Simulation summary

Crystal, Space group, System, experiment, Theory, Remark, Result
Y2SeH4, R-3m, using the Y2SH4 cell parameters, -, HSEsol, without LO-TO splitting, highest Γ-point phonon frequency 1308 1/cm
InRuAs, P-62m, -, -, GGA-PBEsol, without LO-TO splitting, highest Γ-point phonon frequency 225 1/cm
aluminum monoselenide, R3m, -, -, r²SCAN+D3(BJ), without LO-TO splitting, highest Γ-point phonon frequency 465 1/cm
YZrIr2Al, F222, -, -, r²SCAN+rVV10, -, calculated energy band gap 0.00 eV
zinc-blende beryllium selenide, -, (001) in-plane biaxial strain of +1.5%, unstrained BeSe (F-43m): band gap 4.2 eV, GLLB-SC, -, calculated energy band gap 4.04 eV
TaPtZn2, P4mm, -, -, HSE12, -, electronic DOS in a window of about ±0.2 eV centered on the Fermi energy 0.205 states/eV per atom; average Fermi velocity 8.073 10⁵ m/s
Ba2Cu3AgO4, C2/m, -, -, MACE-MPA-0 (machine-learned potential), -, polycrystalline transverse sound velocity 1.665 km/s; Debye temperature derived from elastic moduli 215.1 K
KIn2F7, Cmmm, -, -, PET-MAD-S 1.6 (machine-learned potential), -, compression modulus 78 GPa
MgTl2SiTe4, I-42m, uniaxial strain ∥ [100]: +1.5%, -, HSE, -, average volume per atom 32.6 Å^3/atom
Cd4Zn3Se7, R3m, -, -, GGA-PBEsol, -, "min. optical phonon freq. at Γ (imag. as negative) 20.94 1/cm; mean κ_lat (T = 300 K) 4.113 W/(m·K); lattice thermal conductivity perpendicular to the c axis at 300 K 4.296 W/(m·K); lattice thermal conductivity in the c direction at 300 K 3.747 W/(m·K); mean phonon thermal conductivity κph at 300 K, excluding phonon-isotope scattering 4.190 W/(m·K)"
Sr4SnAs, Cmcm, -, -, GGA-PBEsol, -, average volume per atom 34.5 Å^3/atom
Mg2PbSiAs4, I-4, -, -, r²SCAN+SOC, -, average volume per atom 26.2 Å^3/atom
Mg3ZnSe4, Cm, -, -, LDA, -, hole conductivity effective mass (directional harmonic mean) 0.391 m_e
CaRhNiSi2, I-4m2, "uniaxial [110] strain of +2.4%, laterally clamped", -, r²SCAN, -, electronic DOS in a window of about ±0.2 eV centered on the Fermi energy 0.567 states/eV per atom; energy relative to the unstrained structure 5.143 meV atom⁻¹; uniaxial normal stress (compression negative) 4.014 GPa
15R-zinc sulfide, -, "uniaxial [11-20] strain of +3.6%, laterally clamped", -, r²SCAN, -, mean nearest-neighbor separation 2.354 Å; minimum first-shell distance around S 2.352 Å; maximum first-shell S–neighbour separation r_max 2.372 Å
PtAg3, P63/mmc, -, -, PET-OMAD-S (machine-learned potential), -, elastic constant C44 43.64 GPa; polycrystalline Poisson's ratio ν (Hill average) 0.349; polycrystalline longitudinal sound velocity 3.921 km/s; polycrystalline transverse sound velocity 1.888 km/s; Debye temperature derived from elastic moduli 250.2 K
BaZn3Si, R3m, -, -, HSE12s, -, calculated energy band gap 0.00 eV
aluminum monotelluride, R3m, -, -, HSE06+D3(BJ), doubtful: it includes the strain energy of another functional's geometry, formation energy per atom -0.38 eV/atom
VPd2Au, P4/mmm, uniaxial strain ∥ [100]: -1.5%, -, HSE, -, calculated energy band gap 0.00 eV
copper metasilicate, Pmma, -, -, LDA+U, not the ground state, maximum atom-resolved spin moment 0.697 Bohr magnetons
bismuth oxytelluride, I4/mmm, -, -, PBEsol+D3, -, electronic DOS in a window of about ±0.2 eV centered on the Fermi energy 0.068 states/eV per atom
GeBi4Te7, P-3m1, -, "band gap 0.21 eV (powder, temperature dependence of resistivity in the intrinsic region)", GW (G₀W₀@PBEsol), -, calculated energy band gap 0.78 eV
SnPb7Si4, P1, -, -, rev-vdW-DF2, -, electronic DOS in a window of about ±0.4 eV centered on the Fermi energy 0.401 states/eV per atom
NiAs-type titanium monoselenide, -, "+2% (11-20) biaxial strain, out-of-plane dimension fixed", -, PET-MAD-S 1.6 (machine-learned potential), without LO-TO splitting, highest Γ-point phonon frequency 273 1/cm
HgAl4As4Se, R3m, -, -, PET-OMat-S (machine-learned potential), without LO-TO splitting, highest Γ-point phonon frequency 379 1/cm
Cd4Hg3S6Se, R3m, at 2 gigapascals, -, PET-MAD-S 1.6+D3(BJ) (machine-learned potential), -, min. optical phonon freq. at Γ (imag. as negative) 11.72 1/cm
CsTiO6Cl, P312, -, -, GGA-PBEsol, -, "min. optical phonon freq. at Γ (imag. as negative) 16.88 1/cm; average ε∞ 3.997; n_avg (long-wavelength limit, mean over directions) 1.999"
CuZn3, I4/mmm, -, -, HSE03+SOC, -, electronic DOS in a window of about ±0.2 eV centered on the Fermi energy 0.250 states/eV per atom; average Fermi velocity 11.45 10⁵ m/s
Sc2O3, R-3c, -, "Sc2O3 (bixbyite, Ia-3): band gap 6.3 eV", BLYP, -, calculated energy band gap 4.22 eV
Hf2SnPtSe8, P2/m, uniaxial strain ∥ [100]: +2.4%, -, rVV10, without LO-TO splitting, highest Γ-point phonon frequency 213 1/cm
AsSeCl, P3m1, (0001) in-plane biaxial strain of -1.5%, -, r²SCAN+D3(BJ), without LO-TO splitting, highest Γ-point phonon frequency 290 1/cm
KCd4Sb3, P4/mmm, -, -, PBEsol+D3(BJ), -, calculated energy band gap 0.00 eV